Task: estimate the DFT (PBE) result for CoNiSe$_2$ in P$\bar{3}$m1.
Answer: V/N 15.1 Å^3/atom

Q: What does DFT (PBE) give for NY in Cmcm?
A: The calculated smallest direct gap is 0.51 eV.
When NY (Fm-3m) is measured, the smallest direct gap is 1.45 eV (powder, optical absorption edge).

Task: estimate the r²SCAN+rVV10 result for AlCl7Pb2 in P31m.
Answer: formation energy per atom -1.53 eV/atom

Task: estimate the r²SCAN+rVV10 result for La$_2$O$_6$Te in P2$_1$ (NM calculation).
Answer: formation energy per atom -2.76 eV/atom

Q: What does r²SCAN+rVV10 give for KNiTe in P4/nmm?
A: The density is 4.96 g/cc, the formation energy with respect to competing phases is 221 meV/atom and the E$_{coh}$ is 3.24 eV/atom.

Q: What does hybrid DFT (HSE06) give for Cl$_2$Pd in Cccm?
A: The calculated band gap is 0.87 eV.

Q: What does PET-MAD give for O$_6$Rb$_2$SbTa in C2/m (temperature: 1200)?
A: The mean α$_L$ (300–1200 K) from uMLIP molecular dynamics is 12.2 ppm/K and the thermal expansion anisotropy (max − min over the cell axes) from 300 K to 1200 K in MD with a universal interatomic potential is 12.7 ppm/K.

Task: estimate the DFT (r2SCAN) result for SiU in Imma (NM calculation).
Answer: V/N 18.0 Å^3/atom

Task: estimate the DFT (r2SCAN) result for Hf3P2 in Pnma.
Answer: formation energy per atom -1.26 eV/atom

Q: What does DFT (PBEsol) give for GaMn$_2$Mo in Fm$\bar{3}$m?
A: The V/N is 12.3 Å^3/atom.

Q: What does DFT (r2SCAN) give for Ni$_2$ScTi (110) in Fm$\bar{3}$m (NM calculation)?
A: The vacuum work function is 3.68 eV.

Q: What does hybrid DFT (HSE06) give for F$_3$Mn in P6/m?
A: The formation energy per atom is -2.72 eV/atom.
Measurements on F3Mn (C2/c) find a formation enthalpy of -1071.1 kJ/mol (298 K).

Q: What does DFT (r2SCAN) give for cubic MoO$_3$Sr?
A: The formation energy per atom is -2.64 eV/atom.
When it is measured, the formation enthalpy is -306 kcal/mol (298 K).

Q: What does r²SCAN+U+rVV10 give for CoI$_5$W in Ama2?
A: The magnetic moment is 0.00 μ_B/atom.

Task: estimate the DFT (PBE) result for La$_2$O$_7$SrTi$_2$ in I4/mmm.
Answer: magnetic moment 0.00 μ_B/atom

Q: What does DFT (r2SCAN) give for S$_3$Sn$_2$Tl$_2$ in C2/c?
A: The formation energy per atom is -0.48 eV/atom.

Task: estimate the r²SCAN+rVV10 result for Br$_4$Tl$_2$Zn in P2$_1$/m.
Answer: shear modulus 5 GPa and tensile modulus 15 GPa

Q: What does DFT (r2SCAN) give for Pb6As2S11 in P-3?
A: The formation energy per atom is -0.34 eV/atom.

Task: estimate the r²SCAN+U result for AcO$_4$V in I4$_1$/amd.
Answer: V/N 16.4 Å^3/atom

Q: What does DFT (r2SCAN) give for Cs$_3$F$_5$Pb in Pm?
A: The V/N is 24.7 Å^3/atom.

Q: What does r²SCAN+rVV10 give for Tl2HgGeTe4 in I-42m?
A: The magnetic moment is 0.00 μ_B/atom.

Task: estimate the r²SCAN+rVV10 result for Tl2Au2ThTe4 in I-42d.
Answer: magnetic moment 0.00 μ_B/atom

Q: What does r²SCAN+rVV10 give for As$_2$S$_5$Si in C2?
A: The formation energy per atom is -0.34 eV/atom.

Task: estimate the r²SCAN+rVV10 result for CsF$_6$Pa in P$\bar{3}$1c.
Answer: density 4.60 g/cc, formation energy with respect to competing phases 88 meV/atom and E$_{coh}$ 5.45 eV/atom